With BLYP, we obtain for zinc-blende BAs a volume of 14 Å³/atom. As measured, it has a volume of 13.63 Å³/atom (diffraction).